Simulation summary

Calculations on CoPt in P-3m1 ((0001) in-plane biaxial strain of +0.5%) with SevenNet-l3i5 (machine-learned potential) (remark: doubtful: it relaxed to a cell whose proportions differ from the given one's by over 8%) yield an average volume per atom of 14.1 A^3/atom. Measurements on unstrained CoPt (P4/mmm) find a volume of 13.34 Å³/atom (diffraction).
With DFT-PBEsol, we obtain for CdO in P63mc an average volume per atom of 16.3 A^3/atom. In experiments on CdO (Fm-3m), the volume is 12.95 Å³/atom (diffraction).
With HSE06+D3, we obtain for Ga6Al2Se5S3 in P3m1 an average volume per atom of 23.9 A^3/atom.
With DFT-r2SCAN, we obtain for Mg4Pd3In in P4/mmm an average volume per atom of 17.1 A^3/atom.
With DFT-PBEsol, we obtain for MgZnSc4Se8 in F-43m ((001) in-plane biaxial strain of +1%) an average volume per atom of 23.9 A^3/atom.
Calculations on EuCu2Si2 in I4/mmm (under 16 GPa) with DFT-PBEsol yield an average volume per atom of 14.2 A^3/atom.
With PBEsol+D3, we obtain for Li2CdSiTe4 in I-42m (-0.75% uniaxial strain parallel to [001]) an average volume per atom of 29.1 A^3/atom.
Calculations on SrZnBiH in P3m1 with DFT-r2SCAN yield an average volume per atom of 22.5 A^3/atom.
Calculations on Ta3W in Immm with PET-OMat-S (machine-learned potential) yield an average volume per atom of 17.7 A^3/atom.
With DFT-r2SCAN, we obtain for Ba2HgSbBi in Cmc21 an average volume per atom of 39.1 A^3/atom.
With MACE-MPA-0 (machine-learned potential), we obtain for Sr4PdCu3 in Pmm2 an average volume per atom of 28.7 A^3/atom.
Calculations on Ni12AlAgCu2 in P-1 ((010) in-plane biaxial strain of +1.5%) with EAM (force field) yield an average volume per atom of 11.9 A^3/atom.